Computed values

| compound | symmetry | method | DOS near E_F (about ±0.4 eV) [states/eV per atom] | spin polarization near the Fermi level [%] | largest local spin magnetic moment μ_spin [μB] | expt. |
|---|---|---|---|---|---|---|
| manganese ditelluride | Pa-3 | revPBE | 0.760 | -71.50 | 1.200 | ordered moment 4.28 μB (for Mn, at 4 K) |